Computed values

Calculations on CdZn4O5 in R3m (+1% biaxial strain in the (0001) plane) with DD-r²SCANH yield a computed energy band gap of 2.24 eV.
Experiment gives unstrained NiSi (Pnma) a band gap of 0 eV (a metal, no gap). Calculations on MnP-type NiSi in Pnma (+2.25% uniaxial strain along [010]) with MS2 yield a computed energy band gap of 0.00 eV.
With HSEsol, we obtain for TiSTe in P-3m1 a computed energy band gap of 0.00 eV.
With DFT-r2SCAN, we obtain for copper platinum fluoride (CuPtF6) in R-3 a computed energy band gap of 0.00 eV.
Calculations on RbCl2F in P4/mmm (+1% uniaxial strain along [100], other dimensions held) with LDA (VWN) yield a computed energy band gap of 2.35 eV.
With vdW-DF-C09, we obtain for dehydroxylated pyrophyllite (Al2Si4O11) in P-1 (-1.5% uniaxial strain along [010]) a computed energy band gap of 4.42 eV.
Calculations on rubidium yttrium indium sulfide (RbY2InS4) in P-6m2 with WC yield a computed energy band gap of 1.69 eV.
With optB88-vdW, we obtain for Ga2SnSi3O11 in P1 a computed energy band gap of 2.48 eV.
With DFT-HSE06, we obtain for silver thallium bismuth chloride (Ag2TlBiCl6) in R3 (+3% biaxial strain in the (0001) plane) a computed energy band gap of 4.00 eV.
Calculations on LaCu2Ga3 in P6/mmm (-1.6% biaxial strain in the (10-10) plane) with HISS yield a computed energy band gap of 0.00 eV.
With DFT-HSE06, we obtain for barium zinc gallium germanide (BaZn2GaGe) in I-4m2 a computed energy band gap of 0.00 eV.
Calculations on Fr2Tl2I3Br in Pm with PBEsol+SOC yield a computed energy band gap of 2.46 eV.
With PBEsol+SOC, we obtain for CdGe2SeTe2 in P3m1 a computed energy band gap of 0.00 eV.
Measurements on Al0.8Ga0.2Sb (alloy, F-43m) find a band gap of 1.49 eV (300 K, cast ingot, p-type 8.6e17 to 2.8e18 cm-3, optical). With SCAN0, we obtain for gallium aluminum antimonide (GaAl4Sb5) in I-4m2 a computed energy band gap of 2.11 eV.
With DFT-HSE06, we obtain for MgZn2STe2 in Imm2 a computed energy band gap of 2.07 eV.
Measurements on unstrained SiC (α, P63mc) find a band gap of 3.0 eV (300 K, indirect). Calculations on 10H-SiC in P3m1 (+1% biaxial strain in the (10-10) plane, other dimensions held) with DFT-PBEsol yield a computed energy band gap of 1.79 eV.
With DFT-HSE06, we obtain for MgCdSe2 in P-4m2 a computed energy band gap of 2.47 eV.
Calculations on C2F6S in P2_1/m (at 1 GPa) with DD-r²SCANH yield a computed energy band gap of 9.66 eV.
With PBEsol+DMFT, we obtain for Hf3VPt4 intermetallic in I4mm a computed energy band gap of 0.00 eV.
With WC, we obtain for Al2BP2As in P3m1 (+1% biaxial strain in the (0001) plane) a computed energy band gap of 1.08 eV.
Calculations on cadmium zinc sulfide (CdZn6S7) in R3m with DFT-r2SCAN yield a computed energy band gap of 2.14 eV.
With evGW@r²SCAN, we obtain for cesium potassium chloride (Cs2KCl3) in P-3m1 a computed energy band gap of 8.56 eV.
Calculations on sodium silver antimonide (Na3Ag3Sb2) in R-3m (+2% uniaxial strain along [0001]) with r²SCAN0 yield a computed energy band gap of 1.65 eV.
With DFT-HSE06, we obtain for Ir5Ni intermetallic in P4/mmm (+2% biaxial strain in the (110) plane, other dimensions held) a computed energy band gap of 0.00 eV.